Calculated properties

PET-OMat-S (machine-learned potential) predicts that W (uniaxially strained by -0.5% along [111]) has a cell volume per atom of 16.1 Å3/atom. As measured, unstrained W (Im-3m) has a volume of 15.85 Å³/atom (298 K, diffraction).

DFT (r2SCAN) predicts that Y₂MgF₈ (C2/m) has a formation energy of -4.27 eV atom⁻¹.

DFT (PBEsol) predicts that MgBa₂O₂Cl₂ (C2/m) has a m_h* (harmonic average over directions) of 2.150 m_0, an isotropic shear modulus μ (Hill approximation) of 19.61 GPa, a Young's modulus (Voigt–Reuss–Hill average) of 50.44 GPa, a polycrystalline Poisson's ratio ν (Hill average) of 0.286 and a longitudinal wave velocity of the polycrystalline aggregate of 3.886 km/s.

DFT (PBEsol) gives LaCu2P2 (I4/mmm) a lowest optical phonon frequency at Γ (imaginary shown as negative) of 108.1 cm⁻¹, a 300 K lattice-scattering resistivity in the basal plane of 40.86 uOhm cm, a phonon-limited electrical resistivity ρ_c at 300 K of 20.05 uOhm cm, an electron-phonon interaction constant lambda of 0.508 and an electron MFP at 300 K of 5.661 nm.